In the lab, unstrained BeO (P63mc) shows a thermal conductivity of 370 W/(m K) (300 K) and a thermal conductivity of 2.1 W/(cm K) (density 2.8 g/cm3). In the lab, unstrained BeO (bromellite, P63mc) shows a thermal conductivity of 370 W/(m K) (in the basal plane). When wurtzite beryllium oxide (+1.8% shear deformation between [11-20] and [0001]) is calculated with r2SCAN meta-GGA, the min. optical phonon freq. at Γ (imag. as negative) is 338.0 cm^-1, the average κ<sub>L</sub> at 300 K is 343.7 W/(m K), the 300 K lattice thermal conductivity (LTC) transverse to the c axis is 344.8 W/(m K), the phonon thermal conductivity along the c-axis at 300 K is 341.5 W/(m K) and the average κ<sub>L</sub> at 300 K (isotopically pure) is 351.5 W/(m K).

We ran r2SCAN+D3(BJ) on Al<sub>2</sub>TeS<sub>4</sub> (space group C2/m, monoclinic) (lattice parameters set to Ga<sub>2</sub>TeS<sub>4</sub> values) and found that its min. optical phonon freq. at Γ (imag. as negative) is 47.10 cm^-1.

When Al4Sb3As (space group R-3m) (at 6 GPa) is calculated with HSEsol, the min. optical phonon freq. at Γ (imag. as negative) is 63.15 cm^-1.

When SrSnF6 (space group R-3m) is calculated with HSE06 hybrid DFT, the min. optical phonon freq. at Γ (imag. as negative) is -45.78 cm^-1.

When GeSi<sub>10</sub>C (space group P3m1, trigonal) (-0.75% (11-20) biaxial strain) is calculated with GFN1-xTB (tight binding), the min. optical phonon freq. at Γ (imag. as negative) is 39.08 cm^-1.

When NbOClBr<sub>2</sub> (space group C2, monoclinic) (uniaxially strained by -0.8% along [100]) is calculated with HSE06+D3(BJ), the min. optical phonon freq. at Γ (imag. as negative) is 42.34 cm^-1.

When InCe<sub>3</sub>N (space group Pm-3m, cubic) is calculated with DFT (PBEsol), the min. optical phonon freq. at Γ (imag. as negative) is 94.98 cm^-1.

When Pt<sub>3</sub>ZrSi<sub>2</sub> (space group P6/mmm, hexagonal) is calculated with BEEF-vdW, the min. optical phonon freq. at Γ (imag. as negative) is -68.23 cm^-1.